DFT results

Calculations on trigonal ZrSn3Se8 (#164) (+3% [1-100] uniaxial strain) with SevenNet-l3i5+D3(BJ) (machine-learned potential) yield a strain-induced change in total energy of 4.558 meV per atom and a σ_uniaxial (tensile > 0) of 1.893 GPa.
Calculations on hexagonal TiMoS4 (#187) (with the lattice vectors of WMoS4) with PBE+D3(BJ) yield a B0 of 57 GPa.
Calculations on monoclinic Sn2Ge3SSe4 (#8) with DFT (r2SCAN) yield an a-axis length of 12.71 Å, a unit-cell edge length b of 5.812 Å, a unit-cell parameter c of 9.045 Å, a theoretical density of 5.346 g cm⁻³, a nearest-neighbor distance averaged over all atoms of 2.587 Å and a conventional unit cell angle β of 131.7 degrees.
With DFT-PBEsol, we obtain for tetragonal FePdB2 (#119) (with the lattice vectors of FeNiB2) a net spin moment of 0.17 μ_B/atom.
Calculations on orthorhombic In4PAs3 (#25) ((001)-plane biaxial strain: -2.4%) with GFN1-xTB (tight binding) yield a strain-induced change in total energy of 5.344 meV per atom and a mean in-plane stress σ∥ (positive = tensile) of -1.326 GPa.
With BLYP, we obtain for orthorhombic MgHf2O5 (#63) (pressurized to 5 GPa) (remark: doubtful) a directional harmonic mean hole mass ⟨1/mh*⟩⁻¹ of 1.028 m_e.
With DFT-PBE, we obtain for monoclinic MnFePt2Ni4 (#12) (+0.75% [001] uniaxial strain) a net spin moment of 1.22 μ_B/atom.
Calculations on orthorhombic AuSn8Sb (#21) with DFT-PBEsol yield a mean atomic volume of 26.5 A^3/atom.
Calculations on InGa3Se4 (P3m1) with PBE+D4 yield a directional harmonic mean hole mass ⟨1/mh*⟩⁻¹ of 0.182 m_e.
With MACE-MPA-0 (machine-learned potential), we obtain for AgCd2OH3 (P4/mmm) a Voigt–Reuss–Hill shear modulus of 16.52 GPa, an E_VRH of 46.12 GPa, an elastic stiffness constant C11 of 109.8 GPa, an elastic stiffness constant C12 of 67.09 GPa, an elastic stiffness constant C13 of 61.02 GPa and an elastic stiffness constant C33 of 81.53 GPa.
Calculations on orthorhombic AuGa (#65) with PET-OMat-S (machine-learned potential) yield a mean atomic volume of 19.1 A^3/atom. In the lab, AuGa (Pnma) shows a volume of 17.14 Å³/atom (diffraction).
Calculations on PdSeS (Pca21) (-0.75% biaxial strain in the (001) plane) with rVV10 yield a strain-induced change in total energy of 0.906 meV per atom and a mean in-plane stress σ∥ (positive = tensile) of -0.908 GPa.
Calculations on orthorhombic Fe3NiB2 (#42) ((001)-plane biaxial strain: -1%) with DFT (LDA) yield a D(E) averaged from about 0.2 eV below to about 0.2 eV above EF of 0.978 states/eV per atom, a degree of spin polarisation around EF of -29.52 %, a largest local magnetic moment (spin contribution) of 1.488 μB, a strain-induced change in total energy of 1.721 meV per atom and a mean in-plane stress σ∥ (positive = tensile) of -3.931 GPa.
With DFT-PBEsol, we obtain for tetragonal Sr2ZrTiO6 (#87) ([100], [001] shear strain component = +5.4%) a strain-induced change in total energy of 8.536 meV per atom and a tangential stress of 4.442 GPa.
Calculations on tetragonal BaSr2Ge3O9 (#123) ((110)-plane biaxial strain: +3%) with DFT (r2SCAN) yield a mean atomic volume of 11.9 A^3/atom.
With PBE+D3(BJ), we obtain for MgSiN2 (P3m1) an E_f of -1.05 eV per atom.